formula & space group & case & functional & remark & result & measured \\
\hline
zirconium zinc carbide (Zr2ZnC) & P6_3/mmc & - & DFT (PBEsol) & - & computed bandgap energy 0.00 eV & - \\
C4Te6 & P2_1/c & - & LMBJ & - & conduction-band effective mass 0.67 mₑ & - \\
MgCdZnHgTe4 & Pmm2 & +1% uniaxial strain along [010] & DFT (r2SCAN) & - & computed smallest valence-to-conduction band gap at the same k-point 1.079 eV & - \\
La4OsRhFe2Si8 & Cm & - & DFT (r2SCAN) & - & lattice constant a 8.465 angstrom; lattice constant b 8.186 angstrom; lattice constant c 8.849 angstrom; mass per unit volume 6.611 g/cm^3; average nearest-neighbour interatomic distance 2.553 angstrom; β (conventional cell) 103.8 degrees & - \\
intermetallic PtAuPb2 & R-3m & - & SCAN+rVV10 & - & computed bandgap energy 0.00 eV & - \\
cubic SrTiO3 & Pm-3m & +3% shear strain between [001] and [110] & LAK & - & computed bandgap energy 2.32 eV & unstrained SrTiO3 (perovskite, Pm-3m): band gap 3.25 eV (ellipsometry) \\
intermetallic Hf2NbMn3 & R-3m & - & optB86b-vdW & - & volume per atom 15.3 A^3/atom & - \\
C18H16N4O2 & P-1 & at 4 GPa & DD-RSH-CAM & - & computed bandgap energy 3.24 eV & - \\
Cu2ZnGa2S5 & Cm & +2.4% biaxial strain in the (010) plane, other dimensions held & hybrid DFT (HSE06) & - & computed smallest valence-to-conduction band gap at the same k-point 1.519 eV & - \\
NdMgPO & R-3m & +1.6% biaxial strain in the (11-20) plane & PET-OMat-S (machine-learned potential) & - & volume per atom 19.6 A^3/atom & - \\
USbAsO6 & - & nanosheet, +3% biaxial strain in its plane & hybrid DFT (HSE06) & - & computed bandgap energy 3.69 eV & - \\
Al4CO4 & Cmc2_1 & - & DFT (PBEsol) & - & volume per atom 12.6 A^3/atom & volume 12.46 Å³/atom (diffraction) \\
intermetallic Mn2Fe3Al4 & P-3m1 & at 12 GPa & DFT (r2SCAN) & - & computed bandgap energy 0.00 eV & - \\
barium vanadium nickel phosphide (BaVNiP2) & I-4m2 & -1% biaxial strain in the (001) plane & SCAN & - & density of states within about 0.2 eV of the Fermi energy 0.346 states/eV per atom; near-EF spin polarization 51.54 %; maximum atom-resolved spin moment 1.227 Bohr magnetons & - \\
Sr2Ni4Si3 & I-4m2 & - & DFT-LDA & - & near-EF spin polarization -5.10 %; maximum atom-resolved spin moment 0.202 Bohr magnetons & - \\
C18H8N4O2 & C2/m & - & r2SCAN+D3(BJ) & - & volume per atom 9.6 A^3/atom & volume 10.04 Å³/atom (296 K, diffraction) \\
CaBeNH & P3m1 & - & HSEsol & - & conduction-band effective mass 0.58 mₑ & - \\
ZnSn2O5 & C2/c & on the lattice of ZnGe2O5 & DFT (r2SCAN) & - & computed bandgap energy 2.14 eV & - \\
MnFe3PtNi3 & Cm & +1.2% shear strain between [010] and [001] & DFT (PBEsol) & not the ground state & average nearest-neighbour interatomic distance 2.478 angstrom; minimum distance from Fe to its nearest neighbors 2.429 angstrom; longest Fe–neighbour distance in the first coordination sphere 2.622 angstrom & - \\
ZnCrSi4O10 & P4/ncc & - & vdW-DF-cx & - & computed bandgap energy 1.94 eV & - \\
magnesium tantalum nitride (Mg2TaN3) & C2/c & +1.5% uniaxial strain along [010], other dimensions held & DFT-LDA & - & computed bandgap energy 1.57 eV & - \\
C2H3N & P2_1/c & at 6 GPa & r2SCAN+D3(BJ) & - & lattice constant a 3.494 angstrom; lattice constant b 7.424 angstrom; lattice constant c 7.081 angstrom; mass per unit volume 1.493 g/cm^3; average nearest-neighbour interatomic distance 1.108 angstrom; minimum distance from C to its nearest neighbors 1.085 angstrom & C2H3N (P21/c): a = 4.102, b = 8.244, c = 7.97 Å (single crystal, 201 K, single-crystal X-ray diffraction, on the paper's own axes) \\
intermetallic Hf3CuCo2 & P-3m1 & - & PET-OMat-S (machine-learned potential) & - & formation energy -0.30 eV atom⁻¹ & - \\
SnGeSi3 & C2/m & - & GFN1-xTB (tight binding) & - & Hill shear modulus 33.99 GPa; Young's modulus (Voigt–Reuss–Hill average) 88.81 GPa; ν_VRH 0.307; HV (empirical estimate) 5.132 GPa; longitudinal wave velocity of the polycrystalline aggregate 5.674 km/s; polycrystalline transverse sound velocity 2.997 km/s & - \\